DFT results

1. rutile GeO₂, (101) facet, 7.3 Å film: PBEsol calculated minimum direct band gap 2.251 eV; vs experimental value: bulk GeO2 (rutile, P42/mnm): band gap 4.68 eV (10 K, optical absorption)
2. ilmenite NiTiO₃, (0001) facet, 4.5 Å film: PBEsol (remark: doubtful) γ_surf 2.0 J m⁻²
3. CuPt-ordered InSb₀.₅As₀.₅: PBE unit-cell parameter a 4.537 Å, lattice constant c 22.25 Å, crystallographic density Dx 5.356 g/cc, ⟨dNN⟩ 2.731 Å, shortest interatomic contact 2.679 Å
4. cubic BSb, (110) facet, 9.3 Å film: RPBE ionization potential (IP) 4.7 eV
5. anhydrite (CaSO₄), yttrium incorporated on the calcium sublattice, 25% Y: r2SCAN total spin magnetic moment of the cell 0.976 Bohr magnetons, highest spin magnetic moment among all atomic sites 0.665 Bohr magnetons
6. tetragonal Zr₂GeSiO₈ (I4̄), neutral oxygen-site vacancy (next to 1 Ge), 24-atom cell: PBEsol calculated largest gap near EF 2.748 eV, calculated energy gap between occupied and unoccupied states 2.748 eV
7. YNi5 (P6/mmm): PBE near-Fermi-level density of states (DOS, window half-width ≈ 0.4 eV) 1.117 states/eV per atom, spin polarization ratio near the Fermi energy -18.24 %, highest spin magnetic moment among all atomic sites 0.242 Bohr magnetons
8. trigonal ordered MoSe₀.₅Te₁.₅ (P3m1), under -2.25% of biaxial strain in the (0001) plane: rev-vdW-DF2 unit-cell parameter a 3.362 Å, lattice constant c 14.04 Å
9. monoclinic WMo₂S₆ (Cm): PBE+D3(BJ) calculated minimum direct band gap 1.316 eV
10. tetragonal ordered Sc₀.₈Al₀.₂N (I4/mmm), (110) facet, 8.9 Å film: PBE calculated VBM–CBM gap 0.4 eV
11. monoclinic ZrSe₃ (P2₁/m), nanosheet, 2 layers: r2SCAN+rVV10 ionization potential (IP) 5.6 eV
12. rhombohedral ordered AlP₀.₅As₀.₅ (R3m), sulfur incorporated on the phosphorus sublattice, 1 in 7: PET-OMAD-S (machine-learned potential) substitution energy E_sub -0.6 eV
13. tetragonal RbLaRu₂O₆ (P4/mmm): r2SCAN (remark: doubtful) highest spin magnetic moment among all atomic sites 1.429 Bohr magnetons
14. rhombohedral Hg₂PBr (R3m), (112̄0) facet, 4.3 Å film: revPBE ionization potential (IP) 5.5 eV
15. SnGe4Si (P3m1), (11-20) surface, 8.3 Å film, hydrogen-capped: PBE ionization potential (IP) 4.5 eV
16. AuSn, slab model of the (101̄0) surface, about 12 Å thick, with Cd for the outermost Sn: r2SCAN+rVV10+SOC WF 4.1 eV
17. monoclinic As₂Se₃ (P2₁/c), nanosheet, 2 layers: HSEsol calculated VBM–CBM gap 1.8 eV; vs experimental value: bulk As2Se3 (P21/c): band gap 1.85 eV
18. rhombohedral Sc₄O₃Se₃ (R32): SevenNet-l3i5 (machine-learned potential) isotropic shear modulus μ (Hill approximation) 25.96 GPa, E_VRH 71.49 GPa, second-order elastic constant C11 147.5 GPa, second-order elastic constant C12 111.2 GPa, second-order elastic constant C13 67.78 GPa, second-order elastic constant C33 111.0 GPa
19. orthorhombic ordered Hf₀.₇₅Ti₀.₂₅O₂ (Immm): PBEsol static k value 50
20. skippenite (Bi₂Se₂Te) (R3̄m), nanosheet, 3 layers: rev-vdW-DF2 ionization potential (IP) 5.9 eV
21. tetragonal LaC₂, neutral lanthanum-site vacancy, 24-atom cell, C-rich: PBEsol E_form 5.1 eV
22. orthorhombic HfPtSi (Pnma), tantalum incorporated on the hafnium sublattice, 1 in 8: LDA (remark: doubtful: it includes the strain energy of another functional's geometry) substitution energy E_sub 1.2 eV
23. In4GaAs5 (R3m): WC calculated VBM–CBM gap 0.0 eV; vs experimental value: Ga0.2In0.8As (alloy, F-43m): band gap 0.51 eV (film, 300 K, direct; epitaxial single crystal on (100) GaAs, n = 1e17-1e18 cm-3, electroreflectance)
24. orthorhombic Al₃N₂As (Imm2), (100) facet, 6.6 Å film: PBEsol ionization potential (IP) 5.4 eV